First-principles data

Crystal  Space group  Case  Functional  Remark  Mean atomic volume [Å^3/atom]  expt.
MnMg3SeTe3  Amm2  at 4 GPa  PBEsol  -  28.2  -
FeCoAs2  #31  (001) plane strained biaxially by -2.4%  PET-OMAD-S (machine-learned potential)  -  12.6  -
Ti3Pt3GeSi2  P-62m  +1% biaxial strain in the (0001) plane  PBEsol  -  15.1  -
GeSi6C7  #160  -  rev-vdW-DF2  -  11.2  -
PtPbSeTe  P4/mmm  -  PBEsol  -  23.9  -
AuAg3  #65  -  EAM (force field)  -  16.8  -
ZrTiH2  #47  (010) plane strained biaxially by +2%  PET-OMAD-S (machine-learned potential)  -  11.5  -
Ba4Ti3O10  #64  -  rigid-ion Morse (force field)  doubtful  13.9  -
β-SnSe  -  -1% [100] uniaxial strain  rev-vdW-DF2  -  26.7  unstrained SnSe (Fm-3m): volume 27.27 Å³/atom (diffraction)
Ga3P2As  #156  -  r2SCAN+D3(BJ)  -  21.0  -
CuAlCr4S8  #216  (001) plane strained biaxially by +0.75%  CHGNet 0.3.0 (machine-learned potential)  -  17.7  -
3R-CaSi2  R-3m  -  PBEsol  -  21.9  CaSi2 (P-3m1): volume 22.25 Å³/atom (diffraction)
PbSnSTe  #25  (001) plane strained biaxially by -0.5%  SevenNet-l3i5 (machine-learned potential)  -  31.6  -
Cd4Mn2Se3Te3  #6  -  PBE  -  31.5  -
PtV  #123  -  MACE-MPA-0 (machine-learned potential)  -  14.3  volume 14.08 Å³/atom (diffraction)
FeCo3  #221  -  PET-OMat-S (machine-learned potential)  -  11.1  -